{"formula": "TaCu3", "sg": "P-6m2", "xc": "PBEsol", "Debye temperature derived from elastic moduli [K]": 262.8}
{"formula": "C10H8N6", "sg": "P21/c", "case": "+2.25% shear strain between [100] and [010]", "xc": "r2SCAN+D4", "E_strain [meV/atom]": 0.115, "τ_shear [GPa]": 0.161}
{"formula": "PtAgB", "sg": "No. 164", "case": "-2% uniaxial strain along [11-20]", "xc": "r2SCAN+D3(BJ)-ATM+SOC", "remark": "doubtful: the cells may differ in a second way, such as a distortion that only some of them made, so their differences needn't come from the stated change", "DOS within ~0.4 eV of E_F [states/eV per atom]": 0.327}
{"formula": "C10H22Cl4Se2Sn", "sg": "No. 15", "case": "at 2 GPa", "xc": "MACE-MPA-0+D3(BJ) (machine-learned potential)", "volume per atom [Å³ per atom]": 11.1, "measured": "C10H22Cl4Se2Sn (C2/c) at ambient pressure: volume = 11.67 Å³/atom (120 K, diffraction)"}
{"formula": "C4H5N3O2", "sg": "No. 1", "case": "at 4.5 GPa", "xc": "rVV10", "theoretical lowest direct band-gap energy E_dir [eV]": 1.735}
{"formula": "TaZrHfS6", "sg": "No. 156", "xc": "rev-vdW-DF2", "volume per atom [Å³ per atom]": 21.1}
{"formula": "RuAgNaCl6", "sg": "No. 149", "xc": "HLE17", "net magnetization [μB per atom]": 0.22}
{"formula": "Ni2PdRhGe2", "sg": "No. 99", "xc": "LAK", "DOS within ~0.2 eV of E_F [states/eV per atom]": 0.379}
{"formula": "Cd3Tm", "sg": "No. 221", "xc": "PBEsol+SOC", "net magnetization [μB per atom]": 0.27}
{"formula": "CuAlW2O8", "sg": "P-3m1", "xc": "MACE-MPA-0 (machine-learned potential)", "lowest zone-center optical phonon frequency (negative if imaginary) [cm-1]": -126.5}
{"formula": "NiSi", "sg": "Pmmm", "xc": "r2SCAN", "density ρ [g/cm3]": 6.592, "mean distance to the closest neighbouring atom [Å]": 2.452, "measured": "NiSi (Pnma): density = 5.927 g/cm³ (X-ray)"}
{"formula": "MnFe3Co3Pt", "sg": "Pmm2", "case": "+0.8% biaxial strain in the (010) plane", "xc": "r2SCAN", "lattice constant a [Å]": 2.879, "b [Å]": 4.147, "cell length c [Å]": 8.324, "density ρ [g/cm3]": 9.929, "mean distance to the closest neighbouring atom [Å]": 2.477, "minimum distance from Co to its nearest neighbors [Å]": 2.377}
{"formula": "Ba2GaTaO6", "sg": "I4/mmm", "case": "on the lattice of Sr2GaTaO6", "xc": "HSE06@PBE", "theoretical lowest direct band-gap energy E_dir [eV]": 5.886}
{"formula": "SnCuAg2", "sg": "No. 225", "case": "at 4 GPa", "xc": "optB88-vdW", "DOS within ~0.2 eV of E_F [states/eV per atom]": 0.219, "Fermi velocity averaged over the Fermi surface [10⁵ m/s]": 11.71}
{"formula": "Gd3Se2F4", "sg": "No. 139", "xc": "r2SCAN", "lowest zone-center optical phonon frequency (negative if imaginary) [cm-1]": 19.76}
{"formula": "AlPt2Ti", "sg": "No. 123", "xc": "MACE-MPA-0 (machine-learned potential)", "lowest zone-center optical phonon frequency (negative if imaginary) [cm-1]": 71.54}
{"formula": "SnCd2HgS4", "sg": "I-42m", "xc": "LDA", "theoretical bandgap energy [eV]": 1.17}
{"formula": "Co3Ta4", "sg": "No. 191", "xc": "PBEsol+DMFT", "long-time d-shell moment in the paramagnet (maximum over sites) [μB]": 0.182, "maximum short-time (τ = 0) d-shell moment [μB]": 1.486, "QP mass enhancement": 1.196}
{"formula": "AgAlS2 (silver aluminum sulfide)", "sg": "No. 156", "case": "+0.5% uniaxial strain along [11-20]", "xc": "AM05", "volume per atom [Å³ per atom]": 18.0, "measured": "unstrained AgAlS2 (P3m1): volume = 18.14 Å³/atom (diffraction)"}
{"formula": "SrNiRuGe2", "sg": "I-4m2", "xc": "WC", "remark": "doubtful: it includes the strain energy of another functional's geometry", "formation enthalpy [eV atom⁻¹]": -0.52}
{"formula": "Ag4CuAuV2Te8", "sg": "I-4m2", "xc": "PBE0", "theoretical bandgap energy [eV]": 1.85}
{"formula": "Co3Pd2Fe3", "sg": "P3m1", "xc": "SCAN+rVV10", "DOS within ~0.2 eV of E_F [states/eV per atom]": 0.824, "degree of spin polarisation around E_F [%]": -66.29, "largest on-site spin moment [μB]": 2.919}
{"formula": "MgCaSb", "sg": "No. 139", "xc": "HSE06", "DOS within ~0.2 eV of E_F [states/eV per atom]": 0.176}
{"formula": "AlTaO4", "sg": "P21/c", "xc": "MACE-MPA-0 (machine-learned potential)", "formation enthalpy [eV atom⁻¹]": -3.07}